A 2D form of ZrHfSe<sub>2</sub>Te<sub>2</sub> in P2/m, #10 (2-layer stack) was studied in DFT-LDA, where its WF equals 5.2 eV.
Within DFT (PBEsol), WHfTiVO8 in P2 is found to have a ΔE<sub>f</sub> of -2.7 eV atom⁻¹.
Within r2SCAN meta-GGA, a neutral vacant tantalum site in B-tantalum pentoxide in C2/c, #15 (calculated in a cell of 28 atoms) is found to have a net spin magnetic moment per cell of 1 μB and a maximum local spin moment of 0.381 μB.
fluorite cadmium fluoride (111) in Fm-3m, #225 (6.2-Å-thick slab) was studied in PET-OMAD-S (machine-learned potential), where its surface energy equals 0.4 J/m^2.
Within r2SCAN meta-GGA, Pt<sub>2</sub>GeSi (010) in Pmc2<sub>1</sub>, #26 (18.0-Å-thick slab) (remark: doubtful: it includes the strain energy of another functional's geometry) is found to have a surface energy of 1.8 J/m^2.
A neutral vacant tin site in Sn<sub>2</sub>GeSiO<sub>8</sub> in Cmmm, #65 (calculated in a cell of 24 atoms) was studied in DFT (PBE), where its average outward displacement of the defect's nearest neighbors equals 0.129 angstrom and its largest atomic shift in the host crystal equals 0.379 angstrom.
A 2D form of Ga<sub>2</sub>TeS was studied in DFT (PBE) (remark: doubtful), where its valence band maximum below the vacuum level equals 4.9 eV.
A 2D form of In<sub>2</sub>SeS in P-3m1, #164 (3-layer stack) was studied in r2SCAN+D4 (remark: doubtful), where its valence band maximum below the vacuum level equals 5.9 eV.
A 2D form of carbon in R-3m, #166 (3-layer stack) was studied in DFT-LDA (remark: doubtful), where its WF equals 4.5 eV. As measured, C (graphene monolayer, P63/mmc) has a work function of 4.4 eV (monolayer, UPS).
Sn<sub>5</sub>Ge<sub>3</sub> in P-43m, #215 was studied in r2SCAN meta-GGA (remark: doubtful: it includes the strain energy of another functional's geometry), where its mixing energy relative to Ge and Sn in the Fd-3m structure equals 41.09 meV atom⁻¹.
pyrite iridium oxide (001) (4.9-Å-thick slab) was studied in DFT (PBE), where its density of states within about 0.2 eV of the Fermi energy equals 0.795 states/eV per atom.
The (100) surface of Cu2GaBSe4 in I-4 (10.8 Å film) was studied in HSE03, where its computed VBM–CBM gap equals 0.7 eV.
Cd<sub>2</sub>ZnMg<sub>3</sub>O<sub>6</sub> in Pm, #6 was studied in MACE-MPA-0 (machine-learned potential), where its transverse elastic wave velocity in the polycrystal equals 2.675 km/s and its Debye temperature Θ<sub>D</sub> from the average sound velocity equals 373.8 K.
Within DFT (PBEsol), RbCsH<sub>2</sub> in P4/mmm, #123 is found to have a computed VBM–CBM gap of 1.9 eV.
Within DFT (PBE), AgLiSe (100) in P2<sub>1</sub>, #4 (12.3-Å-thick slab) (remark: doubtful: it includes the strain energy of another functional's geometry) is found to have a surface energy of 0.3 J/m^2.
Within PET-OMAD-S+D3(BJ) (machine-learned potential), AlGa<sub>4</sub>Sb<sub>5</sub> in R3m, #160 is found to have a polycrystalline shear modulus in the Voigt-Reuss-Hill approximation of 26.48 GPa, an isotropic Young's modulus in the Voigt–Reuss–Hill (VRH) scheme of 68.22 GPa, an elastic constant C<sub>11</sub> of 95.00 GPa, an elastic constant C<sub>12</sub> of 36.01 GPa, an elastic constant C<sub>13</sub> of 29.77 GPa and an elastic constant C<sub>33</sub> of 101.6 GPa.